Computed values

Calculations on Bi3MoO6Cl3 (#12) with r²SCAN+D4 yield a volume per atom of 17.3 Å³/atom. Calculations on the Y2AlSi2 (011) surface (#71) with r²SCAN yield a γ_surf of 1.27 J m⁻². Calculations on ErPt3 (Pm-3m) with r²SCAN yield a volume per atom of 16.8 Å³/atom. Experiment gives it a volume of 16.63 Å³/atom (diffraction). Calculations on LaPdGe (#129) with r²SCAN yield a net magnetization of 0.00 μB/atom. Calculations on ZnBeSe2 (#122) with r²SCAN yield a B0 of 72 GPa. With HSE06, we obtain for Ga8SbAs7 (Pmn21) a theoretical energy gap of 0.48 eV. With HSE06, we obtain for Nd3Au3Sb4 (I-43d) (remark: 4f levels left out) a theoretical min. direct gap of 1.03 eV. Calculations on a neutral vacant N site in MgAl2N2 (#166) (N-rich growth conditions) with r²SCAN yield an E_f of 4.45 eV. With r²SCAN, we obtain for the Sc2NiGe6 (041) surface (#65) (spin-restricted) a work function Φ of 4.23 eV. Calculations on the La5NiBi3 (10-10) surface (#189) with r²SCAN yield a work function Φ of 3.56 eV. With HSE06, we obtain for MgCdIn2As2Te2 (#31) a theoretical min. direct gap of 1.04 eV and a bandgap calculated with spin–orbit coupling (SOC) of 0.89 eV. Calculations on Ti4Fe3Cd2 (#139) with r²SCAN yield a volume per atom of 15.5 Å³/atom. Calculations on the Ti2Ir2PtZn (11-2) surface (#12) with PBEsol yield a work function Φ of 4.64 eV. With r²SCAN, we obtain for Ti4Al2Sb (#129) a net magnetization of 0.00 μB/atom. With r²SCAN, we obtain for Nb2CuZn2Al (Cmcm) a B0 of 162 GPa. With r²SCAN+rVV10, we obtain for calcium difluoride (#189) a net magnetization of 0.00 μB/atom. Calculations on K2BeTiO4 (#82) with r²SCAN+rVV10 yield a net magnetization of 0.00 μB/atom. Calculations on the BaPtGe (210) surface (#198) with r²SCAN yield a DFT-r2SCAN adsorption energy of atomic hydrogen of -0.49 eV, a ΔE_CH3* (r2SCAN) of 0.47 eV and a r²SCAN adsorption energy difference ΔE_H − ΔE_CH3 of -0.97 eV. With HSE06, we obtain for ThSiTe (#139) a theoretical energy gap of 0.00 eV. With r²SCAN+rVV10, we obtain for the CsPb (213) surface (#142) a γ_surf of 0.35 J m⁻². Calculations on SiSe2 (P-3m1) with HSE06 yield a theoretical energy gap of 0.98 eV. In experiments on SiSe2 (phase not stated), the band gap is 2.4 eV. Calculations on La2Pd (C2/m) with BEEF-vdW yield a volume per atom of 30.6 Å³/atom. Calculations on TlHf2S4 (P21/m) with r²SCAN yield a B0 of 41 GPa. Calculations on SrY3Si8CN13 (#143) with r²SCAN+U ΔSCF, scaled to measurement yield an estimated energy of the first Ce³⁺ 4f–5d absorption band of 2.22 eV.